DFT results

rVV10 run on Ge4SSe2Te [Pm], Pm order with 22% unlike pairs finished: calculated energy band gap = 0.73 eV
B3LYP run on Bi2S3 [R-3] finished: calculated energy band gap = 1.82 eV; vs expt.: Bi2S3 (Pnma): band gap 1.3 eV (direct)
PBE+D3(BJ) run on W2MoReS8 [Pmm2] finished: calculated energy band gap = 0.00 eV
r2SCAN+D4 run on K3NaTe2O6 [P-3], -1.2% biaxial strain in the (0001) plane finished: calculated energy band gap = 3.92 eV
HSE06@PBE run on 3C-GeC, (110) biaxial strain, ε∥ = -2.25%, ε⊥ = 0 finished: calculated energy band gap = 2.20 eV
PBE run on LuNbSi2 [Pmc2_1], lattice parameters set to ScNbSi2 values finished: calculated energy band gap = 0.00 eV
PBE+D3(BJ) run on AlB6Sb7 [Fmm2] finished: calculated energy band gap = 0.00 eV
PBE run on Ge2PBr, sheet finished: calculated energy band gap = 1.18 eV
LAK run on Mg5S4Te [R-3m] finished: calculated energy band gap = 0.64 eV
HSE06@PBE run on GaAlN2 [P3m1], +0.8% biaxial strain in the (0001) plane finished: calculated energy band gap = 4.05 eV
r2SCAN run on alpha-Ge finished: calculated energy band gap = 0.00 eV
AM05 run on Ba2TiSnO6 [P4/mmm] finished: calculated energy band gap = 1.89 eV
RPBE run on BaZrSb6 [C2/m], -1.2% biaxial strain in the (001) plane finished: calculated energy band gap = 0.00 eV
GW (G0W0@PBE) run on 4H-SiC, P63mc starting geometry (form 1) finished: calculated energy band gap = 3.06 eV; vs expt.: band gap 3.2 eV (4H, indirect)
HSE06 run on Janus SnSSe [P3m1], +1% biaxial strain in the (0001) plane, other dimensions held finished: calculated energy band gap = 1.35 eV; vs expt.: SnSSe (alloy, P-3m1): band gap 1.59 eV (nanostructure, diffuse reflectance)
optB86b-vdW run on ScSr2BiO6 [Imm2] finished: calculated energy band gap = 1.94 eV